According to DFT-LDA, Nb2GaC MAX phase [P63/mmc] has a density of states within about 0.2 eV of the Fermi level of 0.440 states/eV per atom.
According to optPBE-vdW, TaRuAl [Imma, #74] has a density of states within about 0.2 eV of the Fermi level of 1.107 states/eV per atom.
According to WC, NbMo$_3$ [Fm$\bar{3}$m, #225] has a density of states within about 0.2 eV of the Fermi level of 0.531 states/eV per atom, a mean Fermi velocity of 6.773 10⁵ m/s, a shear modulus (Hill average) of 110.3 GPa, a Young's modulus (Hill average) of 288.8 GPa, an elastic constant C11 of 452.9 GPa and an elastic constant C12 of 152.3 GPa.
At the optB86b-vdW level, Ti4MoWC4 [Pm] (+1.5% biaxial strain in the (001) plane, other dimensions held) shows a density of states within about 0.2 eV of the Fermi level of 0.414 states/eV per atom.
At the HSE06 hybrid DFT level, CuNb$_2$S$_5$O [P1, #1] (+4.5% uniaxial deformation along [010], cell otherwise fixed) shows a density of states within about 0.2 eV of the Fermi level of 0.198 states/eV per atom, an energy relative to the unstrained cell of 10.69 meV/atom and a uniaxial stress, positive in tension of 3.500 GPa.
At the rev-vdW-DF2 level, Ca$_4$Pd$_4$ZnAg [C2/m, #12] shows a density of states within about 0.2 eV of the Fermi level of 0.389 states/eV per atom.
At the TASK level, Cu2GeSSe2 [Imm2] shows a density of states within about 0.2 eV of the Fermi level of 0.134 states/eV per atom.
At the HSE06 hybrid DFT level, Nb$_3$Pd$_2$ [I4/mmm, #139] ((001) plane strained biaxially by +1.5%) shows a density of states within about 0.2 eV of the Fermi level of 0.671 states/eV per atom, an energy relative to the unstrained cell of 7.729 meV/atom and a mean in-plane stress, positive in tension of 4.986 GPa.
At the r2SCAN meta-GGA level, TeSe$_3$ [R$\bar{3}$c, #167] (remark: doubtful) shows a density of states within about 0.2 eV of the Fermi level of 0.483 states/eV per atom.
According to r2SCAN meta-GGA, L21 NbCo$_2$Al ((001) plane strained biaxially by +1.6%) has a density of states within about 0.2 eV of the Fermi level of 0.214 states/eV per atom, a mean Fermi velocity of 4.476 10⁵ m/s, a spin polarisation near the Fermi level of 99.94 %, a largest spin moment on one atom of 1.201 μB, an energy relative to the unstrained cell of 6.604 meV/atom and a mean in-plane stress, positive in tension of 5.026 GPa. In the lab, unstrained NbCo2Al (Fm-3m) shows an ordered moment of 0.67 μB (for Co).
According to TM, BaAuCuZn [R3m, #160] has a density of states within about 0.2 eV of the Fermi level of 0.548 states/eV per atom and a mean Fermi velocity of 5.450 10⁵ m/s.
According to r2SCAN-L, Ti2S [P-3m1] (on the lattice of Zr2S) has a density of states within about 0.2 eV of the Fermi level of 0.652 states/eV per atom.
According to WC+SOC, BaPdSnSi$_2$ [I4mm, #107] ([001]–[110] shear strain: +4.5%) has a density of states within about 0.2 eV of the Fermi level of 0.361 states/eV per atom.
At the r2SCAN+SOC level, Ag4SrSb2 [R-3m] (on the lattice of Ag4SrAs2) shows a density of states within about 0.2 eV of the Fermi level of 0.153 states/eV per atom.
According to OFR2, ZnNi2In [P63/mmc] has a density of states within about 0.2 eV of the Fermi level of 0.560 states/eV per atom.
At the r2SCAN meta-GGA level, LuCu$_4$In [F$\bar{4}$3m, #216] ((001) plane strained biaxially by +3.6%) shows a density of states within about 0.2 eV of the Fermi level of 0.109 states/eV per atom, an energy relative to the unstrained cell of 21.96 meV/atom and a mean in-plane stress, positive in tension of 6.149 GPa.
At the vdW-DF level, SrAgSn$_3$ [I4mm, #107] shows a density of states within about 0.2 eV of the Fermi level of 0.368 states/eV per atom.
According to optB86b-vdW, Ca3AuN [Pm-3m] has a density of states within about 0.2 eV of the Fermi level of 0.516 states/eV per atom.
According to DFT (PBEsol), Sc$_3$TiIn$_4$ [I4/mmm, #139] has a density of states within about 0.2 eV of the Fermi level of 0.717 states/eV per atom, a spin polarisation near the Fermi level of 6.96 %, a shear modulus (Hill average) of 50.04 GPa, a Young's modulus (Hill average) of 124.2 GPa, an elastic constant C11 of 137.0 GPa and an elastic constant C12 of 37.41 GPa.
At the DFT (PBEsol) level, La$_2$Ga$_3$C [Imm2, #44] shows a density of states within about 0.2 eV of the Fermi level of 0.474 states/eV per atom.
According to rev-vdW-DF2, Ag$_8$Al [I4/mmm, #139] ((110) plane strained biaxially by -3%) has a density of states within about 0.2 eV of the Fermi level of 0.275 states/eV per atom.
At the r2SCAN meta-GGA level, ScPdGe [P$\bar{6}$2m, #189] (using the TiPdGe cell parameters) shows a density of states within about 0.2 eV of the Fermi level of 0.543 states/eV per atom.
According to r2SCAN meta-GGA, TaNi$_2$Cu [I$\bar{4}$m2, #119] has a density of states within about 0.2 eV of the Fermi level of 0.923 states/eV per atom, a mean Fermi velocity of 1.981 10⁵ m/s, a Drude plasma energy (mean over directions) of 3.902 eV, a Drude plasma energy (in the basal plane) of 4.588 eV, a resistivity times mean free path, ρλ (mean over directions) of 9.755 10⁻¹⁶ Ω m² and a resistivity times mean free path, ρλ (in the basal plane) of 7.225 10⁻¹⁶ Ω m².
According to DFT (PBEsol), LiBeP [P$\bar{6}$m2, #187] has a density of states within about 0.2 eV of the Fermi level of 0.133 states/eV per atom, a shear modulus (Hill average) of 26.68 GPa, a Young's modulus (Hill average) of 68.89 GPa, an elastic constant C11 of 209.2 GPa, an elastic constant C12 of 63.30 GPa and an elastic constant C13 of 1.83 GPa.